{"compound": "SnGeSc4Se8", "space_group": "R3m, #160", "method": "r2SCAN meta-GGA", "calculated VBM–CBM gap [eV]": 1.0}
{"compound": "TiNbSn2As2", "space_group": "P4mm, #99", "system": "(001)-plane biaxial strain: +4.5%", "method": "PET-MAD-S 1.6 (machine-learned potential)", "mean atomic volume [Å³ per atom]": 21}
{"compound": "cerium oxytelluride", "space_group": "I4/mmm, #139", "method": "HISS", "highest spin moment of any atom [μB]": 0.918}
{"compound": "TiRh", "space_group": "P4/mmm", "system": "-2% biaxial strain in the (001) plane", "method": "HSEsol", "calculated VBM–CBM gap [eV]": 0.0, "measured": "unstrained TiRh (phase not stated): band gap = 0 eV (a metal, no gap)"}
{"compound": "W3Ti2Si2C7", "space_group": "R3m, #160", "system": "under 1.5 GPa pressure", "method": "DFT (PBEsol)", "mean atomic volume [Å³ per atom]": 12}
{"compound": "CdHgSi2P4", "space_group": "I-4", "method": "DFT (PBEsol)", "mean atomic volume [Å³ per atom]": 21}
{"compound": "Tl3NbO4", "space_group": "I-42m, #121", "method": "DFT (PBEsol)", "hole effective mass m_h* harmonically averaged over directions [m_0]": 0.892}
{"compound": "Mg3Sc4Al", "space_group": "P4/mmm, #123", "method": "SevenNet-0 (machine-learned potential)", "bulk elastic modulus [GPa]": 56}
{"compound": "C6H11AuCl2S3", "space_group": "P212121, #19", "method": "PET-OMat-S+D3(BJ) (machine-learned potential)", "mean atomic volume [Å³ per atom]": 12, "measured": "volume = 12.47 Å³/atom (173 K, diffraction)"}
{"compound": "Hf3ScP2", "space_group": "P-4m2, #115", "method": "r2SCAN meta-GGA", "mean atomic volume [Å³ per atom]": 18}
{"compound": "TiMo", "space_group": "Fd-3m, #227", "method": "HSE06 hybrid DFT", "polycrystalline Poisson's ratio ν (Hill average)": 0.398, "longitudinal acoustic velocity (polycrystalline average) [km s⁻¹]": 5.732, "polycrystalline transverse sound velocity [km s⁻¹]": 2.357, "Θ_D (elastic) [K]": 316.8}
{"compound": "RuCu2", "space_group": "P-3m1, #164", "method": "LAK", "mean atomic volume [Å³ per atom]": 13}
{"compound": "HfZrS3Te", "space_group": "P3m1, #156", "method": "r2SCAN+rVV10", "ΔE_f [eV atom⁻¹]": -1.6}
{"compound": "Ta2W3N5", "space_group": "Amm2, #38", "system": "(001)-plane biaxial strain: +1%", "method": "r2SCAN meta-GGA", "length of lattice vector a [Å]": 2.917, "lattice constant b [Å]": 2.918, "c-axis length [Å]": 24.93, "ρ_calc [g cm⁻³]": 15.39, "average nearest-neighbor distance [Å]": 2.209, "smallest first-neighbour distance of nitrogen [Å]": 2.188}
{"compound": "Ca2PtCuAl4", "space_group": "Amm2, #38", "system": "keeping the Ba2PtCuAl4 lattice", "method": "DFT (PBEsol)", "bulk elastic modulus [GPa]": 22}
{"compound": "Hf5TaAg2", "space_group": "P-4m2, #115", "system": "+2.4% [001] uniaxial strain", "method": "r2SCAN meta-GGA", "length of lattice vector a [Å]": 5.405, "c-axis length [Å]": 5.531, "ρ_calc [g cm⁻³]": 13.25, "average nearest-neighbor distance [Å]": 2.785, "smallest first-neighbour distance of tantalum [Å]": 2.766, "longest Ta bond length in the first coordination shell [Å]": 3.299}
{"compound": "In4Al2NAs5", "space_group": "P3m1, #156", "system": "(0001)-plane biaxial strain: -1%", "method": "r2SCAN meta-GGA", "lattice strain Δd/d_0 of the (0001) planes [%]": 0.538}
{"compound": "Co3Ni3Pd2", "space_group": "Pmmm", "method": "PET-OMat-S (machine-learned potential)", "bulk elastic modulus [GPa]": 174}
{"compound": "TiScO3", "space_group": "Pm-3m", "method": "PET-OMat-S (machine-learned potential)", "Hill-averaged shear modulus G_H [GPa]": 54.14, "Young's modulus (Voigt–Reuss–Hill average) [GPa]": 148.5, "c11 [GPa]": 351.5, "c12 [GPa]": 112.3, "c44 [GPa]": 29.78, "polycrystalline Poisson's ratio ν (Hill average)": 0.371}
{"compound": "SrHfSb2O8", "space_group": "P-3, #147", "system": "keeping the SrHfP2O8 lattice", "method": "HSE06+BSE", "ground-state direct-exciton binding energy [eV]": 0.799, "spectral position of the lowest-energy bright exciton [eV]": 3.216, "photon energy at which the absorption coefficient reaches 10 μm⁻¹ [eV]": 3.102, "589 nm reflectivity [%]": 12.33, "refractive index at 589 nm": 2.083}
{"compound": "Sr2RuAlO6", "space_group": "Fm-3m, #225", "method": "OFR2", "remark": "not the ground state", "net spin moment [Bohr magnetons per atom]": 0.3}
{"compound": "Na2CuBr4", "space_group": "Cmmm", "method": "HSEsol", "highest spin moment of any atom [μB]": 0.595}
{"compound": "MgZrCuRh", "space_group": "P-42m", "method": "DFT (PBEsol)", "bulk elastic modulus [GPa]": 124}
{"compound": "Ga7P2As4Sb", "space_group": "R3m, #160", "system": "under 4 GPa pressure", "method": "r2SCAN meta-GGA", "mean atomic volume [Å³ per atom]": 22}
{"compound": "Ti2Au2AlGa", "space_group": "P-4m2, #115", "method": "DFT (PBEsol)", "hole effective mass m_h* harmonically averaged over directions [m_0]": 1.558, "Hill-averaged shear modulus G_H [GPa]": 54.21, "Young's modulus (Voigt–Reuss–Hill average) [GPa]": 143.0, "c11 [GPa]": 214.9, "c12 [GPa]": 71.73}
{"compound": "Ce2FeRuSi2", "space_group": "P-4m2, #115", "method": "MACE-MPA-0 (machine-learned potential)", "softest optical mode frequency at q = 0 (negative if unstable) [cm^-1]": 88.23}
{"compound": "RbVBr3", "space_group": "P63/mmc", "system": "+0.75% uniaxial strain along [1-100]", "method": "DFT-LDA", "net spin moment [Bohr magnetons per atom]": 0.6}
{"compound": "ScZrNO2", "space_group": "Imma, #74", "method": "DFT (PBEsol)", "mean atomic volume [Å³ per atom]": 12}
{"compound": "TiCo2IrSi5", "space_group": "P3m1, #156", "system": "(0001)-plane biaxial strain: +1%", "method": "HSE06 hybrid DFT", "electronic density of states near the Fermi level (within about 0.2 eV) [states/eV per atom]": 0.347}
{"compound": "Ni2Fe", "space_group": "P2/m, #10", "system": "shear strain of +3.6% between the [010] and [001] directions", "method": "DFT (PBEsol)", "electronic density of states near the Fermi level (within about 0.2 eV) [states/eV per atom]": 0.926, "spin polarization around the Fermi energy [%]": -63.02, "highest spin moment of any atom [μB]": 2.593, "E(ε) − E(0) [meV/atom]": 3.329, "shearing stress [GPa]": 2.765}
{"compound": "MnGe3S2Te2", "space_group": "R-3m", "method": "MACE-MPA-0 (machine-learned potential)", "mean atomic volume [Å³ per atom]": 23}
{"compound": "AuInGeSe2S2", "space_group": "C2, #5", "method": "mTASK", "remark": "doubtful", "hole effective mass m_h* harmonically averaged over directions [m_0]": 1.504}